Li2FeInO4 [I-4m2, tetragonal]
functional: HSE06 with independent particles
Abbe value based on the HSE06 electronic structure: 21.1
ε_∞ (HSE06-IPA): 3.93
HSE06 absorption coefficient at 193 nm: 52.54 per μm

rhombohedral LaFeO3
functional: HSE06 with independent particles
Abbe value based on the HSE06 electronic structure: 22.7
ε_∞ (HSE06-IPA): 4.74
HSE06 absorption coefficient at 193 nm: 46.03 per μm

α-TeO2 [P41212, tetragonal]
functional: HSE06 with independent particles
Abbe value based on the HSE06 electronic structure: 21.7
ε_∞ (HSE06-IPA): 4.44
HSE06 absorption coefficient at 193 nm: 72.22 per μm
observed: electronic permittivity 5.38 (alpha, tetragonal paratellurite, single crystal, along c, 300 K, FT-IR reflectance)

BaLaFeO4 [I4mm, tetragonal]
functional: HSE06 with independent particles
Abbe value based on the HSE06 electronic structure: 24.6
ε_∞ (HSE06-IPA): 4.35
HSE06 absorption coefficient at 193 nm: 43.45 per μm

Cs2CrH5 [P4/mmm]
functional: HSE06 with independent particles
Abbe value based on the HSE06 electronic structure: 20.5
ε_∞ (HSE06-IPA): 2.93
HSE06 absorption coefficient at 193 nm: 41.22 per μm